Simulation summary

r2SCAN+rVV10 gives Ti5Te6 in P-3m1 a volume per atom of 23.8 Å³/atom. HSE gives Ni8MnAlO8(BO3)2 in No. 6 a volume per atom of 9.2 Å³/atom. r²SCAN predicts that Ba2RhNbO6 in No. 225 has a volume per atom of 13.3 Å³/atom. GGA-PBEsol gives VPd5 in No. 65 a volume per atom of 14.2 Å³/atom. r²SCAN gives HfNbSi2 in No. 31 a volume per atom of 16.1 Å³/atom. r2SCAN+rVV10 predicts that Li7Zr2O9 in No. 8 has a volume per atom of 9.5 Å³/atom. r2SCAN+rVV10 gives Sc3AsSe6 in C2/c a volume per atom of 24.4 Å³/atom. GGA-PBEsol predicts that CaMgCoNi3 in No. 160 has a volume per atom of 13.8 Å³/atom. r2SCAN+rVV10 gives BiSnGeO5 in No. 1 a volume per atom of 12.5 Å³/atom. r2SCAN+rVV10 predicts that CuPtMo2S6 in No. 164 has a volume per atom of 17.4 Å³/atom. HSE gives TlLaO3 in No. 62 a volume per atom of 15.0 Å³/atom. r²SCAN predicts that Pd2AuGaO5 in C2/m has a volume per atom of 11.7 Å³/atom. r2SCAN+rVV10 predicts that Ag2RhSiSe5 in No. 12 has a volume per atom of 23.0 Å³/atom. r2SCAN+rVV10 gives GeSeS3 in No. 33 a volume per atom of 25.5 Å³/atom. r²SCAN predicts that Li7O3 in P-3m1 has a volume per atom of 9.3 Å³/atom. r2SCAN+U gives theta-Al2O3 in C2/m a volume per atom of 9.4 Å³/atom. Measurements on it find a volume of 9.37 Å³/atom (diffraction). r²SCAN gives WNF in No. 129 a volume per atom of 11.8 Å³/atom. r²SCAN gives LuCrCoSi2 in No. 129 a volume per atom of 15.0 Å³/atom. r2SCAN+rVV10 predicts that ScGaSb2 in No. 31 has a volume per atom of 26.8 Å³/atom. r²SCAN predicts that SrSmCrRuO6 in No. 13 has a volume per atom of 11.7 Å³/atom. r²SCAN gives Mn3PtGa2 in No. 187 a volume per atom of 14.7 Å³/atom. r²SCAN predicts that La6Gd2O11 in No. 186 has a volume per atom of 17.4 Å³/atom. r²SCAN gives AgCuSe3 in C2/c a volume per atom of 22.6 Å³/atom. r²SCAN gives Ba3Sr4Hf6V2As2O17 in No. 139 a volume per atom of 15.2 Å³/atom. r²SCAN predicts that MgInSi in No. 14 has a volume per atom of 22.1 Å³/atom. GGA-PBEsol predicts that V3Ni2Si in Fd-3m has a volume per atom of 12.1 Å³/atom. r2SCAN+rVV10 gives Sc3Se3S in No. 38 a volume per atom of 21.6 Å³/atom. r²SCAN gives Co2Ni4Si3 in Amm2 a volume per atom of 10.7 Å³/atom. r²SCAN predicts that Y2Si in Pmma has a volume per atom of 25.9 Å³/atom. r²SCAN gives HfMn2C2 in No. 166 a volume per atom of 11.3 Å³/atom. r²SCAN predicts that Sr3ZrSe5 in C2/m has a volume per atom of 32.0 Å³/atom. r2SCAN+rVV10 predicts that RuAu3P3 in No. 2 has a volume per atom of 16.3 Å³/atom.